* (11-20) rhombohedral LiNbO₃ surface (space group R3c), 5.1 Å film: DFT (r2SCAN) ionization energy 6.61 eV
* WO₃ (space group Cmcm), V_W×, 32-atom cell, W-rich: RPBE (remark: doubtful: it includes the strain energy of another functional's geometry) defect formation enthalpy ΔH_f 12.70 eV
* (11-20) wurtzite InP surface (space group P6₃mc), 8.4 Å film: HSE06@PBE calculated band gap 2.11 eV [measured: InP (P63mc): band gap 1.42 eV (nanostructure, 300 K, photoluminescence)]
* SnSi3 (space group P-3m1), B substituting for Si (next to 4 Si), 1 in 24: DFT (PBEsol) lattice constant a 3.961 Å, c-axis length 13.30 Å, doped-site bond distance d_avg, averaged over the 4 nearest neighbours 2.135 Å, ΔV/V (per-atom volumes) -2.860 %
* ZnSiS₃, two-dimensional structure: rSCAN DOS near E_F (about ±0.4 eV) 0.228 states/eV per atom
* cinnabar HgTe (space group P3₁21), Sb_Hg, 1 in 12: DFT (PBE) energy of substitution 0.68 eV
* rucklidgeite (PbBi2Te4) (space group R-3m), sheet, 1 layer: HSEsol calculated band gap 1.42 eV [measured: PbBi2Te4 (R-3m): band gap 0.23 eV (an indirect gap, at 17 K, by angle-resolved photoemission, on a single crystal)]
* HfGeSi₄N₈ (space group Pm): MACE-MPA-0 (machine-learned potential) bulk elastic modulus 192 GPa
* α-PtO2 (space group P-3m1), sheet, 2 layers: revTPSS ionization energy 7.01 eV
* BaPt5 (space group P6/mmm): DFT (PBE) lattice constant a 5.602 Å, c-axis length 4.357 Å, density 15.61 g/cm^3, ⟨d_NN⟩ 2.800 Å, mean nearest-neighbour (NN) distance of barium for a coordination number of 18 3.444 Å [measured: a = 5.505, c = 4.337 Å (CaCu5 type, X-ray powder diffraction), density 16.21 g/cm³ (CaCu5 type, X-ray density, X-ray powder diffraction)]
* (110) B2 CsI surface, 13.2 Å film: HSE06@PBE ionization energy 5.61 eV [measured: CsI (Pm-3m): ionisation energy 6.45 eV (photoelectric threshold)]
* AgCu, thin (001)-oriented layer, about 9 Å thick: DFT-LDA DOS near E_F (about ±0.2 eV) 0.267 states/eV per atom
* (110) MoGeSi surface (space group I4mm), 11.6 Å film: DFT (PBE) vacuum work function 4.21 eV
* TiTaNbAl9 (space group Cm): r2SCAN+rVV10 (remark: doubtful: it includes the strain energy of another functional's geometry) formation energy from the elements -0.43 eV/atom
* AgCu5I6 (space group Pm), Te substituting for I (site 1 of 6), 16.7% Te: DFT (PBE) lattice constant a 7.571 Å, b-axis length 4.294 Å, c-axis length 10.80 Å, doped-site bond distance d_avg, averaged over the 4 nearest neighbours 2.565 Å, ΔV/V (per-atom volumes) -1.538 %
* (010) ordered Cd₀.₆Zn₀.₄S surface (space group Cm), 6.0 Å film: DFT (PBE) surface energy γ 0.39 J/m^2
* Sc3AlN4 (space group I4/mmm), (100) surface, 6.6 Å film: DFT (PBEsol) ⟨d_NN⟩ 2.108 Å, film thickness (nucleus to nucleus) 4.395 Å, shortest interatomic distance 1.992 Å
* ordered Sn₀.₅Ge₀.₅Se (space group Pmc2₁), two-dimensional structure, 3 layers: HSE06@PBE (remark: doubtful) electron affinity χ 4.05 eV
* NaAgPdH₄ (space group I-4m2): SevenNet-0 (machine-learned potential) bulk elastic modulus 61 GPa
* ordered Sc₀.₈In₀.₂N (space group C2/m): DFT (PBEsol) lowest optical-branch frequency at the BZ center (negative for an imaginary mode) 127.5 cm-1
* ThRu₂Ge₂ (space group I4/mmm), V_Th×, 25-atom cell: DFT (r2SCAN) average outward displacement of the defect's nearest neighbors 0.007 Å, largest displacement of a host atom 0.066 Å
* ordered Zn₀.₅Cd₀.₅Ga₂O₄ (space group F-43m): TPSS (remark: doubtful: it includes the strain energy of another functional's geometry) formation energy from the elements -1.76 eV/atom
* Li3FeN2 (space group C2/c), neutral Li-on-Fe antisite, 24-atom cell, from the pure elements: revTPSS (remark: doubtful: it includes the strain energy of another functional's geometry) defect formation enthalpy ΔH_f -0.27 eV
* CdZn₂O₃ (space group P3m1), Al_Cd, 1 in 4: PBE+D3 calculated widest band gap in the vicinity of the Fermi level 0.474 eV, calculated electronic gap between occupied and empty levels 0.000 eV